Calculated properties

With r²SCAN+rVV10, we obtain for CaPtGe2 [Cmcm] a volume of 19.5 Å³ per atom. With r2SCAN, we obtain for hexagonal RaGa₂ [P6/mmm] a volume of 30.6 Å³ per atom. Calculations on hexagonal YAgHg [P6̄m2] with r²SCAN+rVV10 yield a volume of 22.3 Å³ per atom. With r²SCAN+rVV10, we obtain for rhombohedral NaPt₂S₃ [R3̄m] a volume of 20.1 Å³ per atom. With r2SCAN, we obtain for 2H-CuInO2 [P63/mmc] a volume of 13.7 Å³ per atom. In experiments on CuInO2 (R-3m), the volume is 13.60 Å³/atom (diffraction). With r2SCAN, we obtain for monoclinic GaPO₃ [P2₁] a volume of 14.5 Å³ per atom. With r2SCAN, we obtain for ZrTiN2 [R-3m] a volume of 10.8 Å³ per atom. With r2SCAN, we obtain for hexagonal TaSbS₂ [P6̄m2] a volume of 20.9 Å³ per atom. Calculations on trigonal Li₇Zn₅Ge₃ [P3m1] with r2SCAN yield a volume of 14.3 Å³ per atom. With r2SCAN, we obtain for ZrIn2 [Cmmm] a volume of 22.2 Å³ per atom. With PBEsol, we obtain for Ca4IrN3 [P21/m] a volume of 17.6 Å³ per atom. With r2SCAN, we obtain for rhombohedral Y₂N [R3̄m] a volume of 21.2 Å³ per atom. With r2SCAN, we obtain for tetragonal CaPt₄Si₄ [I422] a volume of 17.8 Å³ per atom. With r²SCAN+rVV10, we obtain for monoclinic CsScIn₄Te₈ [C2/m] a volume of 34.7 Å³ per atom. Calculations on hexagonal WO3 [P6/mmm] with r²SCAN+U yield a volume of 14.9 Å³ per atom. Experimentally, WO3 (P6/mmm) has a volume of 14.99 Å³/atom (diffraction). With r2SCAN, we obtain for W2Mn2Al11 [P-1] a volume of 14.8 Å³ per atom. With r2SCAN, we obtain for spinel zinc thioaluminate a volume of 17.9 Å³ per atom. In the lab, it shows a volume of 17.88 Å³/atom (diffraction). Calculations on trigonal RaAcAu₃Pb [P3m1] with PBEsol yield a volume of 28.9 Å³ per atom. Calculations on trigonal Th₂SnC₆ [P3̄m1] with r2SCAN yield a volume of 15.6 Å³ per atom. With r²SCAN+rVV10, we obtain for orthorhombic TaPt₃ [Pmmn] a volume of 15.4 Å³ per atom. Measurements on TaPt3 (Pmmn) find a volume of 15.39 Å³/atom (diffraction). Calculations on monoclinic Na₃Pb₂Cl₇ [Cm] with PBEsol yield a volume of 24.9 Å³ per atom. With HSE06, we obtain for La(HF2)3 [Pm-3] a volume of 10.0 Å³ per atom. With r2SCAN, we obtain for ZrAs2 [P4/nmm] a volume of 19.3 Å³ per atom. In experiments on ZrAs2 (Pnma), the volume is 18.87 Å³/atom (diffraction). Calculations on YHgBi [P4/nmm] with r²SCAN+rVV10 yield a volume of 28.2 Å³ per atom. With r²SCAN+rVV10, we obtain for antiperovskite SrPt₃P a volume of 18.2 Å³ per atom. Calculations on PdHg2 [P4/mmm] with r2SCAN yield a volume of 22.3 Å³ per atom. With r2SCAN, we obtain for orthorhombic LaY₂Si₂ [Cmmm] a volume of 25.7 Å³ per atom. Calculations on cubic Ti₂NbSn [Fm3̄m] with r2SCAN yield a volume of 17.8 Å³ per atom. Calculations on tetragonal La₂Al [I4/mcm] with PBE yield a volume of 30.0 Å³ per atom. With r2SCAN, we obtain for Na5LuMo4O16 [I41/a] a volume of 13.9 Å³ per atom. When Na5LuMo4O16 (I41/a) is measured, the volume is 14.04 Å³/atom (diffraction). Calculations on BaAg2GeS4 [I-42m] with r²SCAN+rVV10 yield a volume of 23.2 Å³ per atom. As measured, BaAg2GeS4 (I-42m) has a volume of 23.36 Å³/atom (diffraction). Calculations on monoclinic Sr₄Ga(CN₂)N₃ [P2₁/c] with r2SCAN yield a volume of 16.8 Å³ per atom. In experiments on it, the volume is 16.73 Å³/atom (150 K, diffraction).